First-principles data

Task: estimate the PET-OMAD-S (machine-learned potential) result for LiGaAs (P6₃/mmc).
Answer: ΔHf -0.30 eV per atom

Q: What does HSE06@PBE give for CdHgZnTe₃ (P3m1) (on the lattice of MgHgZnTe3)?
A: The theoretical bandgap is 0.97 eV.

Q: What does MACE-MPA-0 (machine-learned potential) give for alpha-Sn (-1.5% biaxial strain in the (001) plane)?
A: The ΔE vs. the undeformed cell is 2.153 meV/atom and the average in-plane stress (tensile positive) is -0.648 GPa.

Q: What does DFT (PBEsol) give for alpha-MoB₂ (on the lattice of NbB2)?
A: The single-crystal elastic constant C13 is 199.6 GPa, the single-crystal elastic constant C33 is 323.4 GPa, the single-crystal elastic constant C44 is 127.3 GPa, the ħω_p (directional average) is 7.965 eV, the intraband plasma frequency ωp (E ∥ ab) is 7.535 eV and the c-axis unscreened plasma energy is 8.762 eV.

Experimentally, ZnSe (F-43m) at ambient pressure has a band gap of 2.8 eV (0 K).
Q: What does PBEsol+D3(BJ) give for zinc-blende ZnSe (F-43m) (at 2 GPa)?
A: The theoretical bandgap is 1.40 eV.

In the lab, CsSn (I41/acd) shows a volume of 45.51 Å³/atom (295 K, diffraction).
Q: What does optB88-vdW give for CsSn (Cmcm)?
A: The volume per atom is 51.3 Å3/atom.

Q: What does DFT (PBEsol) give for InBN2 (P-4m2) (+1% biaxial strain in the (110) plane)?
A: The theoretical bandgap is 0.65 eV.

Q: What does HSE06@PBE give for Cd2ZnS3 (P3m1)?
A: The theoretical minimum direct energy gap is 2.221 eV.

Q: What does DFT (PBEsol) give for InAl₂Sb₃ (P3m1)?
A: The effective mass of electrons is 0.05 m₀.

Q: What does SevenNet-0 (machine-learned potential) give for rock-salt CdO (+1.5% biaxial strain in the (111) plane)?
A: The ΔE vs. the undeformed cell is 3.584 meV/atom and the average in-plane stress (tensile positive) is 2.774 GPa.

Task: estimate the PET-OMat-S (machine-learned potential) result for wurtzite ZnS (P63mc) (+2.25% biaxial strain in the (0001) plane, other dimensions held).
Answer: wavenumber of the lowest-lying optical phonon at the Brillouin zone centre (negative if imaginary) 73.38 cm⁻¹

Q: What does DFT (PBEsol) give for HgZnSe2 (P3m1)?
A: The ΔHf is -0.40 eV per atom.